According to PET-OMat-S (machine-learned potential), Ta4CoIr5Al6 in I-42m has a S-wave velocity of the polycrystalline material of 2.148 km/s and an elastic Debye temperature θ_D of 290.5 K. According to vdW-DF2, GaMg₂ in P6₃/mmc has an enthalpy of formation of -0.04 eV per atom. In the lab, GaMg2 (P-62c) shows a formation enthalpy of -27.2 kJ/mol (derived from measured fusion and liquid mixing enthalpies, fusion and mixing calorimetry). According to HSE06, the (100) surface of SrCaMgAsSb in Cmc21 (6.7 Å film) has a theoretical minimum vertical band gap of 0.709 eV. At the PBEsol level, a neutral Ti vacancy (site 1 of 3) in SrTi2O5 in C2 (48-atom cell, from the pure elements) shows a formation energy E_f of 11.93 eV. At the LDA (VWN) level, a substitutional gallium impurity at the aluminum site (14-fold site) in Al₃Ni₂Pt in P4/mmm (1 out of 12) shows an electronic DOS in a window of about ±0.4 eV centered on the Fermi energy of 0.402 states/eV per atom. According to PBEsol, S substituting for O (site 1 of 3) in Ba5Co5O14 in P-3m1 (1 in 14) has an energy of substitution of 1.76 eV. At the SevenNet-0 (machine-learned potential) level, Mo₆Ta in I4/mmm shows an enthalpy of formation of -0.08 eV per atom. At the r2SCAN level, a substitutional bismuth impurity at the cobalt site in beta-cobalt pyrophosphate (1 out of 6) shows an a-axis lattice constant of 6.558 Å, a b of 8.455 Å, a cell parameter along the c axis of 4.511 Å, a mean distance between the dopant and its 6 nearest neighbours of 2.386 Å and a volume change per atom of 3.455 %. At the DD-r2SCANH level, neutral copper in an interstitial position in molybdenum tribromide in Pmmn (periodic cell with 32 atoms) shows a maximum local spin moment of 2.272 Bohr magnetons. According to PBEsol, Al₃Pt₄Sc in R3̄m has a bulk modulus B_0 of 154 GPa. According to mBEEF, a neutral B vacancy in MgB2GeO6 in R-3 (40-atom cell, from the pure elements) (remark: doubtful: it includes the strain energy of another functional's geometry) has a formation energy E_f of 10.31 eV. At the PBEsol level, a neutral S vacancy in HfZrCS in P-3m1 (32-atom cell, from the pure elements) shows a formation energy E_f of 4.33 eV. According to SCAN+rVV10, Cu₂NaKS₂ in Imm2 (remark: doubtful: it includes the strain energy of another functional's geometry) has an enthalpy of formation of -0.82 eV per atom. According to PBEsol, a substitutional germanium impurity at the bismuth site in BiFr₃ in Fm3̄m (1 out of 8) has an energy of substitution of 2.15 eV. At the r2SCAN level, AlIr₆Nb₂Si₃ in I4mm shows a theoretical density of 14.32 g/cm3, a mean distance to the closest neighbouring atom of 2.554 Å, an a-axis lattice constant of 4.061 Å, a cell parameter along the c axis of 20.39 Å, a mean separation ⟨d⟩ between aluminum and its 8 closest neighbors of 2.554 Å and a mean separation ⟨d⟩ between silicon and its 8 closest neighbors of 2.528 Å. According to PBEsol, Pt₂Sc₂Ba in I4/mmm has an electronic DOS in a window of about ±0.4 eV centered on the Fermi energy of 0.819 states/eV per atom. At the SG4 level, a (110)-cut slab of CdSiSb₂ (~9 Å thick, indexed on the ordered crystal's axes, outermost Sb replaced by As) shows a conduction band minimum below the vacuum level of 4.34 eV. According to HSE03, Ag₃SiTe₄(010) surface in Pmn2₁ (thickness t = 7.6 Å) (remark: doubtful: it includes the strain energy of another functional's geometry) has an E_surf of 0.11 J m⁻². According to LDA, AlIn₅As₆ in Pm has a theoretical energy gap between occupied and unoccupied states of 0.021 eV. According to PBEsol, Zr₂Hf₂MgN₅ in Cm has an enthalpy of formation of -1.85 eV per atom. At the HSE06 level, CoAuNa₂O₄(010) surface in Amm2 (thickness t = 3.6 Å) (remark: not the ground state) shows a net spin moment of 0.25 μB/atom. According to PET-MAD-S 1.6 (machine-learned potential), Sc₃As₂S(101̄0) surface in P3̄m1 (thickness t = 9.8 Å) has an E_surf of 1.92 J m⁻². According to HSE06, Ga₅AuTi₆(001) surface in Immm (thickness t = 5.9 Å) (remark: doubtful: it includes the strain energy of another functional's geometry) has an E_surf of 1.74 J m⁻². According to PBEsol, a substitutional germanium impurity at the silicon site (site 4 of 4) in NiPdHf₂Si₄ in Pm (1 out of 16) has an electronic DOS in a window of about ±0.4 eV centered on the Fermi energy of 0.469 states/eV per atom. At the r2SCAN+D3(BJ)-ATM level, neutral iodine on the copper site in ZnCu₂I₄ in I4̄2m (periodic cell with 35 atoms) shows a theoretical maximum bandgap in the neighbourhood of the Fermi energy of 1.247 eV and a theoretical energy gap between occupied and unoccupied states of 1.247 eV. Measurements on ZnCu2I4 (I-42m) find a band gap of 3.1 eV (film, optical absorption). According to HSE06, SnInPt₄Ba₂(101̄0) surface in P3̄m1 (thickness t = 4.0 Å) (remark: doubtful: it includes the strain energy of another functional's geometry) has an E_surf of 1.06 J m⁻². According to HSE06, NiCoRu₂(112̄0) surface in P6̄m2 (thickness t = 6.5 Å) (remark: doubtful) has a workfunction of 4.21 eV. At the PET-MAD-S 1.6 (machine-learned potential) level, ordered Ta₁.₅Nb₂.₅W₃ in Amm2 shows a bulk modulus B_0 of 161 GPa. According to HSE06, β-NaFeO2-type magnesium tin nitride(100) surface (thickness t = 11.8 Å) has a theoretical minimum vertical band gap of 1.312 eV. When bulk MgSnN2 (alloy, Fm-3m) is measured, the band gap is 2.3 eV. At the SCAN level, zinc-blende cadmium sulphide shows a volume per atom of 25.1 Å³/atom. Measurements on CdS (F-43m) find a volume of 24.81 Å³/atom (diffraction). According to PBEsol, InCu₂Mg in P6₃/mmc has a volume per atom of 16.2 Å³/atom. At the PBEsol level, a (010)-cut slab of Al₂Ru₃Ti (slab thickness ca. 13 Å, Miller indices {110} in the underlying cubic lattice, Ge substitution at the outermost Al positions) shows an electronic DOS in a window of about ±0.2 eV centered on the Fermi energy of 0.549 states/eV per atom.